First-principles data

Within r2SCAN, AlBN2 in #160 (remark: without LO-TO splitting) is found to have a highest optical phonon frequency at Γ of 1025 cm-1. Within LDA, SbRh3 in #221 (remark: without LO-TO splitting) is found to have a highest optical phonon frequency at Γ of 237 cm-1. Within PBEsol, MgCu4P2 in #136 (-2.4% biaxial strain parallel to (001)) (remark: without LO-TO splitting) is found to have a highest optical phonon frequency at Γ of 383 cm-1. Within PBEsol, Mg3Sr3As4P2 in #189 (remark: doubtful: the cells may differ in a second way, such as a distortion that only some of them made, so their differences needn't come from the stated change; without LO-TO splitting) is found to have a highest optical phonon frequency at Γ of 398 cm-1. Within r2SCAN, Ba2Ca2As2O in #139 (remark: without LO-TO splitting) is found to have a highest optical phonon frequency at Γ of 323 cm-1. Ti4S5Te3 in P3m1 (+1.2% uniaxial strain along [11-20]) was studied in r2SCAN+D3(BJ) (remark: without LO-TO splitting), where its highest optical phonon frequency at Γ equals 368 cm-1. Within PBEsol, SeO2 in Fdd2 (remark: without LO-TO splitting) is found to have a highest optical phonon frequency at Γ of 805 cm-1. Cd3Zn2Se3STe in #8 (+2% [010] uniaxial strain) was studied in r2SCAN (remark: without LO-TO splitting), where its highest optical phonon frequency at Γ equals 298 cm-1. Within PBEsol, ordered In0.6Al0.4P in #160 (remark: without LO-TO splitting) is found to have a highest optical phonon frequency at Γ of 439 cm-1. RbIF6 in #148 (lattice parameters set to CsIF6 values) was studied in PBEsol (remark: without LO-TO splitting), where its highest optical phonon frequency at Γ equals 555 cm-1. Within r2SCAN, Cs2NaCdF6 in #225 (+2.4% biaxial strain parallel to (001)) (remark: without LO-TO splitting) is found to have a highest optical phonon frequency at Γ of 413 cm-1. CsLaPbF6 in P3 was studied in SevenNet-0 (machine-learned potential) (remark: without LO-TO splitting), where its highest optical phonon frequency at Γ equals 362 cm-1. Within SevenNet-l3i5 (machine-learned potential), Pt3Ag2 in #164 (remark: without LO-TO splitting) is found to have a highest optical phonon frequency at Γ of 167 cm-1. L12 TiIr3 in #221 (-1% biaxial strain parallel to (111)) was studied in PBEsol (remark: without LO-TO splitting), where its highest optical phonon frequency at Γ equals 234 cm-1. Within MACE-MPA-0 (machine-learned potential), Sr3PdAs4 in #71 (remark: without LO-TO splitting) is found to have a highest optical phonon frequency at Γ of 207 cm-1. MnLi5 in #65 was studied in PBEsol (remark: not the ground state; without LO-TO splitting), where its highest optical phonon frequency at Γ equals 379 cm-1. Be2Cd2Se3S in Cm (on the lattice of Be2Zn2Se3S) was studied in PBEsol (remark: without LO-TO splitting), where its highest optical phonon frequency at Γ equals 591 cm-1. Within r2SCAN, CoPtCu in #129 (remark: without LO-TO splitting) is found to have a highest optical phonon frequency at Γ of 258 cm-1. Zn2HgAsI3 in #6 (+1.6% biaxial strain parallel to (010)) was studied in r2SCAN (remark: without LO-TO splitting), where its highest optical phonon frequency at Γ equals 251 cm-1. Within HSE06, Ba3BeN2O in #123 (remark: without LO-TO splitting) is found to have a highest optical phonon frequency at Γ of 1206 cm-1. Within PET-MAD-S 1.6 (machine-learned potential), AgCuAl6 in P4/mmm (remark: without LO-TO splitting) is found to have a highest optical phonon frequency at Γ of 340 cm-1. K2TiCl2I4 in C2/m (on the lattice of K2HfCl2I4) was studied in PBEsol (remark: without LO-TO splitting), where its highest optical phonon frequency at Γ equals 358 cm-1. Within EAM (force field), Ta4Au in #87 (-1% biaxial strain parallel to (110)) (remark: without LO-TO splitting) is found to have a highest optical phonon frequency at Γ of 154 cm-1. Within vdW-DF-C09, 1T-NbSe2 in #164 ([11-20], [0001] shear strain component = +3.6%) (remark: without LO-TO splitting) is found to have a highest optical phonon frequency at Γ of 304 cm-1. Within PBEsol, LuAuO2 in #194 (remark: without LO-TO splitting) is found to have a highest optical phonon frequency at Γ of 689 cm-1. Within r2SCAN, La2Rh4ZnGe3 in P-4m2 (remark: without LO-TO splitting) is found to have a highest optical phonon frequency at Γ of 247 cm-1. Within rVV10, ScInSb2S6 in #160 (+3% biaxial strain parallel to (0001)) (remark: without LO-TO splitting) is found to have a highest optical phonon frequency at Γ of 284 cm-1. Within SevenNet-l3i5 (machine-learned potential), Hf3Co2Cu in #123 (remark: without LO-TO splitting) is found to have a highest optical phonon frequency at Γ of 142 cm-1. CaMnF6 in #148 (+1.5% biaxial strain parallel to (0001)) was studied in SevenNet-l3i5 (machine-learned potential) (remark: without LO-TO splitting), where its highest optical phonon frequency at Γ equals 597 cm-1. Within PBEsol, rock-salt ZnTe in #225 (remark: without LO-TO splitting) is found to have a highest optical phonon frequency at Γ of 85 cm-1. As measured, ZnTe (F-43m) has a highest zone-centre phonon of 176.8 cm⁻¹ (inelastic neutron scattering at room temperature). Within PBEsol, Mg2Cd2HgSeTe4 in Cm (remark: without LO-TO splitting) is found to have a highest optical phonon frequency at Γ of 277 cm-1. Sr2AgCuS4 in #12 was studied in r2SCAN (remark: without LO-TO splitting), where its highest optical phonon frequency at Γ equals 308 cm-1.